Simulation summary

Compound & Symmetry & Case & Method & Remark & Result & experimental value \\
\hline
SrCu2O3 & Cmmm & +3% uniaxial strain along [001] & DFT-r2SCAN & - & lattice parameter along the a axis 3.927 Å; unit-cell parameter b 11.46 Å; lattice constant c 3.621 Å; crystal density 5.353 g/cm^3; mean nearest-neighbour distance 2.022 Å; d_min(Cu–first shell) 1.894 Å & SrCu2O3 (Cmmm): a = 3.931, b = 11.563, c = 3.493 Å (powder, diffraction, on the paper's own axes) \\
HfZr₂S₃Te₃ & Cm & -2.4% biaxial strain parallel to (001) & DFT (LDA) & - & DOS within ~0.2 eV of E_F 0.198 states/eV per atom & - \\
Ti₃Nb₃Ir₂ & Pmm2 & - & PET-OMat-S (machine-learned potential) & - & formation enthalpy -0.5 eV per atom & - \\
Ag₂SbGaTe₄ & Fmm2 & - & rMS-RPBEl & - & DOS within ~0.4 eV of E_F 0.173 states/eV per atom & - \\
Nb₃Al & P4/mmm & shear strain of +1.5% between the [110] and [001] directions & DFT-r2SCAN & - & DOS within ~0.2 eV of E_F 0.634 states/eV per atom; strain energy 0.597 meV per atom; shearing stress 0.742 GPa & - \\
GdAgS₂ & I4₁md & - & LDA+U & - & calculated E_g 0.6 eV & - \\
BeZrIrAl & P-43m & - & DFT (LDA) & - & DOS within ~0.4 eV of E_F 0.543 states/eV per atom & - \\
AgCuAl2Se4 & Pmm2 & - & r2SCAN+D4 & - & energy per atom referenced to the I4̄2m atomic arrangement -1.259 meV per atom & - \\
rock-salt InN & - & - & CHGNet 0.3.0 (machine-learned potential) & - & bulk modulus B 99 GPa & bulk modulus 170 GPa (rocksalt) \\
Mg₂AgAu₃Cu₁₀ & Cm & - & PET-MAD-S 1.6 (machine-learned potential) & - & formation enthalpy 0.0 eV per atom & - \\
CdRuNi₂C & P4/mmm & - & WC & doubtful: it includes the strain energy of another functional's geometry & formation enthalpy 0.0 eV per atom & - \\
HfVSeTe₃ & Pm & - & DFT-HSE06 & doubtful: it includes the strain energy of another functional's geometry & formation enthalpy -0.9 eV per atom & - \\
HfZrMo₂N₄ & P3m1 & - & mBEEF & - & DOS within ~0.2 eV of E_F 0.405 states/eV per atom & - \\
TaAg₈ & I4/mmm & - & vdW-DF-cx & doubtful: it includes the strain energy of another functional's geometry & formation enthalpy 0.2 eV per atom & - \\
Cs₂NiRhS₄ & P2/c & - & DFT-PBEsol & - & magnetic moment 0.1 Bohr magnetons per atom & - \\
CoCu2Al4 & C2/m & +2% biaxial strain in the (001) plane & DFT-r2SCAN & - & longest Cu bond length in the first coordination shell 2.830 Å; strain perpendicular to the (001) plane -2.642 % & - \\